Calculated properties

ordered Sn0.5Ge0.5O2 [I41md, #109] | HSE06@PBE | calculated lowest direct bandgap 2.453 eV
TiHf2NbO8 [Pmmm, #47] | optB88-vdW | DOS within ~0.4 eV of E_F 0.309 states/eV per atom
(001) cubic zirconium nitride surface, 6.8 Å thin film | rVV10 (remark: doubtful: it includes the strain energy of another functional's geometry) | γ_surf 1.62 J/m2
ordered Hf0.25Ti0.75Si0.75Ge0.25 [Pm, #6] | r²SCAN | DOS within ~0.4 eV of E_F 0.359 states/eV per atom
ordered In0.5Ga0.5S, cadmium atom occupying a gallium lattice site (CdGa) in a sheet, 1/9 substitution | HSE06@PBE | calculated largest energy gap near the Fermi level 1.542 eV | calculated E_LUMO − E_HOMO 0.896 eV | total spin magnetic moment of the cell 1 Bohr magnetons | max. atomic spin moment m_s 0.098 Bohr magnetons
(11-20) MgCdAsCl surface [P3m1, #156], 4.4 Å thin film | PBEsol+D3 | calculated band gap 1.38 eV
CsBi2 [Fd-3m, #227], antimony atom occupying a bismuth lattice site (SbBi), 1/16 substitution | PET-OMAD-S (machine-learned potential) | substitutional energy 0.07 eV
(11-20) B3PAsSb surface [P3m1, #156], 6.8 Å thin film | LDA | VBM depth below vacuum 5.30 eV
(11-20) CoFe surface [P-6m2, #187], 8.6 Å thin film | LDA (remark: doubtful) | WF 4.82 eV
In3GaSbBi3 [Pmm2] | rev-vdW-DF2 | DOS within ~0.4 eV of E_F 0.386 states/eV per atom
TiMoS2Se2 [P3m1, #156], bismuth atom occupying a titanium lattice site (BiTi), 1/4 substitution | GFN1-xTB (tight binding) (remark: doubtful: it relaxed to a cell whose proportions differ from the given one's by over 8%) | DOS within ~0.4 eV of E_F 0.556 states/eV per atom
β-TaNO | PBE | a-axis lattice constant 5.008 Å | lattice parameter b 5.066 Å | length of lattice vector c 5.226 Å; vs observed: a = 4.968, b = 5.037, c = 5.185 Å (powder, on the paper's own axes)